{"formula": "La5Sb4P", "sg": "R-3m", "xc": "r²SCAN+rVV10", "volume per atom [Å³/atom]": 33.3}
{"formula": "SrCu2RhN3", "sg": "Pm", "xc": "DFT (r2SCAN)", "volume per atom [Å³/atom]": 17.6}
{"formula": "Mn2GeTaSe6", "sg": "P-1", "xc": "r²SCAN+rVV10", "volume per atom [Å³/atom]": 22.9}
{"formula": "Fe2Be13B4", "sg": "R-3m", "xc": "DFT (r2SCAN)", "volume per atom [Å³/atom]": 7.4}
{"formula": "Lu2Mn2O5", "sg": "P-3m1", "xc": "r²SCAN+U", "volume per atom [Å³/atom]": 12.7}
{"formula": "Ag4WO5", "sg": "I-4", "xc": "hybrid DFT (HSE06)", "volume per atom [Å³/atom]": 18.8}
{"formula": "Ba2WS5", "sg": "Pnma", "xc": "r²SCAN+rVV10", "volume per atom [Å³/atom]": 26.7}
{"formula": "AuSi", "sg": "Cmcm", "case": "no spin", "xc": "DFT (r2SCAN)", "volume per atom [Å³/atom]": 19.4}
{"formula": "Ti2GeO2", "sg": "C2/m", "xc": "DFT (r2SCAN)", "volume per atom [Å³/atom]": 12.3}
{"formula": "Cu3Cr2F17", "sg": "P-1", "xc": "r²SCAN+U+rVV10", "volume per atom [Å³/atom]": 11.9}
{"formula": "MgGa2SiAs4", "sg": "I-4", "xc": "r²SCAN+rVV10", "volume per atom [Å³/atom]": 22.9}
{"formula": "MgIr2Zn5", "sg": "Pmm2", "xc": "DFT (r2SCAN)", "volume per atom [Å³/atom]": 15.2}
{"formula": "Zn2AlO2(AsO4)", "sg": "Pma2", "xc": "r²SCAN+rVV10", "volume per atom [Å³/atom]": 10.4}
{"formula": "TiMnCo4Ge2", "sg": "Amm2", "case": "no spin", "xc": "DFT (r2SCAN)", "volume per atom [Å³/atom]": 11.5}
{"formula": "Sb(SO4)F3", "sg": "P2_12_12_1", "xc": "r²SCAN+rVV10", "volume per atom [Å³/atom]": 13.3}
{"formula": "Mg3NTe2", "sg": "P-3m1", "xc": "r²SCAN+rVV10", "volume per atom [Å³/atom]": 19.3}
{"formula": "Cr2Nb11O8", "sg": "I4/mmm", "xc": "DFT-PBEsol", "volume per atom [Å³/atom]": 13.2}
{"formula": "Mn3RhH", "sg": "P6_3/mmc", "xc": "DFT (r2SCAN)", "volume per atom [Å³/atom]": 11.6}
{"formula": "InSiS", "sg": "P-3m1", "xc": "r²SCAN+rVV10", "volume per atom [Å³/atom]": 24.2}
{"formula": "Re4MnSi2", "sg": "Cmme", "case": "no spin", "xc": "DFT (r2SCAN)", "volume per atom [Å³/atom]": 13.1}
{"formula": "Rb3Cu2Cl9", "sg": "C2/c", "xc": "hybrid DFT (HSE06)", "volume per atom [Å³/atom]": 28.6}
{"formula": "Ni10Si3O16", "sg": "R-3m", "xc": "r²SCAN+U", "volume per atom [Å³/atom]": 9.4}
{"formula": "Li4Mn4CN2S", "sg": "Pnc2", "xc": "DFT (r2SCAN)", "volume per atom [Å³/atom]": 12.0}
{"formula": "WMoSi4", "sg": "P4/mmm", "xc": "DFT (r2SCAN)", "volume per atom [Å³/atom]": 13.4}
{"formula": "CsRbTe", "sg": "P-62m", "xc": "HSEsol", "volume per atom [Å³/atom]": 47.2}
{"formula": "Li4IrO4", "sg": "I4/m", "xc": "r²SCANh", "volume per atom [Å³/atom]": 10.4}
{"formula": "CaCr6Sn", "sg": "Pmma", "xc": "DFT (r2SCAN)", "volume per atom [Å³/atom]": 17.4}
{"formula": "ZnVN2", "sg": "Pna2_1", "xc": "DFT (r2SCAN)", "volume per atom [Å³/atom]": 11.5}
{"formula": "Tl2CaO4", "sg": "Cmcm", "xc": "DFT (r2SCAN)", "volume per atom [Å³/atom]": 13.9, "experiment": "volume 13.72 Å³/atom (diffraction)"}
{"formula": "Al3C", "sg": "P6322", "xc": "DFT (r2SCAN)", "volume per atom [Å³/atom]": 13.2}
{"formula": "N3S3Cl3", "sg": "P2_1/m", "xc": "HSE06+D3", "volume per atom [Å³/atom]": 20.4}
{"formula": "Y4Ge", "sg": "P2_1/c", "xc": "DFT (r2SCAN)", "volume per atom [Å³/atom]": 29.8}